{"compound": "CdMgS₂", "space_group": "P3m1, trigonal", "system": "aluminum incorporated on the cadmium sublattice, 1 in 9", "method": "SevenNet-l3i5 (machine-learned potential)", "substitution energy [eV]": -1.01}
{"compound": "Fe₂PtNi(110) surface", "space_group": "Pmmm, orthorhombic", "system": "8.5 Å film", "method": "WC", "density of states within about 0.2 eV of the Fermi level [states/eV per atom]": 0.840, "spin polarisation near the Fermi level [%]": -61.68, "largest spin moment on one atom [μB]": 2.992}
{"compound": "ZrGaH3", "space_group": "Cmcm", "system": "(001) surface, 10.9 Å film", "method": "PBEsol", "work function [eV]": 4.41}
{"compound": "L12 TiPt₃(111) surface", "space_group": "Pm3̄m, cubic", "system": "11.3 Å film", "method": "PBEsol", "theoretical band gap [eV]": 0.00}
{"compound": "o-ZrRuP(001) surface", "system": "14.6 Å film", "method": "PBEsol", "mean distance to the nearest neighbour [Å]": 2.475, "distance between the film's outermost nuclei [Å]": 13.34, "shortest distance between two atoms [Å]": 2.321}
{"compound": "HfTiSn2S8", "space_group": "C2/m", "method": "PBE0", "theoretical band gap [eV]": 1.51}
{"compound": "rock-salt InN(001) surface", "space_group": "Fm3̄m, cubic", "system": "18.6 Å film", "method": "LDA", "remark": "doubtful", "work function [eV]": 4.58}
{"compound": "brucite MgH₂O₂", "method": "SevenNet-0+D3(BJ) (machine-learned potential)", "energy of formation [eV/atom]": -1.84, "observed": "formation enthalpy -924.54 kJ/mol, or -1.9164 eV/atom (298.15 K)"}
{"compound": "Ti", "system": "slab model of the (112̄0) surface, about 7 Å thick, with Al for the outermost Ti", "method": "optB86b-vdW", "work function [eV]": 4.33}
{"compound": "Ge₃Si₇", "space_group": "C2, monoclinic", "system": "neutral germanium-site vacancy (site 2 of 2), 40-atom cell, Ge-rich", "method": "PBE", "defect formation energy [eV]": 3.54}
{"compound": "ZrPtSe4", "space_group": "P2/m", "system": "sheet, 4 layers", "method": "r2SCAN", "remark": "doubtful: the cells may differ in a second way, such as a distortion that only some of them made, so their differences needn't come from the stated change", "ionization energy [eV]": 5.28}
{"compound": "Al₁₀As₂Sb₅P₃", "space_group": "Pm, monoclinic", "method": "PBE0", "theoretical band gap [eV]": 2.02}
{"compound": "CdSnAs₂(112̄0) surface", "space_group": "R3̄m, rhombohedral", "system": "4.0 Å film", "method": "r2SCAN", "ionization energy [eV]": 5.39}
{"compound": "Sb₂TeS₂", "system": "free-standing 2D crystal", "method": "PBEsol+D3(BJ)", "ionization energy [eV]": 5.07}
{"compound": "VSe₂", "space_group": "P3̄m1, trigonal", "system": "chlorine incorporated on the selenium sublattice, 1 in 18", "method": "PBE+D3(BJ)", "lattice constant a [Å]": 3.286, "lattice constant c [Å]": 5.998, "mean distance from the doped site to its 3 nearest neighbours [Å]": 2.507, "change in volume per atom [%]": -0.401}
{"compound": "RuCoSi2", "system": "(100) film, about 9 Å thick, with Pt for the outermost Ru", "method": "LDA", "remark": "doubtful", "work function [eV]": 5.11}
{"compound": "cubic GaSb(110) surface", "system": "11.0 Å film", "method": "PBE", "theoretical band gap [eV]": 0.43, "observed": "bulk GaSb (ZnS type, F-43m): band gap 0.7 eV (298 K)"}
{"compound": "ZrNb₃C₄", "space_group": "R3̄m, rhombohedral", "system": "nitrogen incorporated on the carbon sublattice (next to 6 Nb), 1 in 16", "method": "MACE-MPA-0 (machine-learned potential)", "substitution energy [eV]": -1.09}
{"compound": "WMo", "space_group": "C2/m", "system": "(100) surface, 4.4 Å film", "method": "vdW-DF-cx", "density of states within about 0.2 eV of the Fermi level [states/eV per atom]": 0.999}
{"compound": "AlPN₂", "space_group": "C2/m, monoclinic", "system": "free-standing 2D crystal, 2 layers", "method": "PW91", "electron affinity [eV]": 4.26}
{"compound": "AgCl(101̄0) surface", "space_group": "P6₃mc, hexagonal", "system": "3.6 Å film", "method": "HSE06@PBE", "theoretical band gap [eV]": 3.29, "observed": "bulk AgCl (Fm-3m): band gap 3.25 eV"}
{"compound": "Au(111) surface", "space_group": "Fm3̄m, cubic", "system": "18.8 Å film", "method": "PBE+D3", "density of states within about 0.2 eV of the Fermi level [states/eV per atom]": 0.300}
{"compound": "AgPb", "system": "slab model of the (110) surface, about 13 Å thick", "method": "BLYP", "work function [eV]": 3.67}
{"compound": "FeCoNi(001) surface", "space_group": "P2/m, monoclinic", "system": "12.3 Å film", "method": "PBE", "surface energy [J/m2]": 2.03}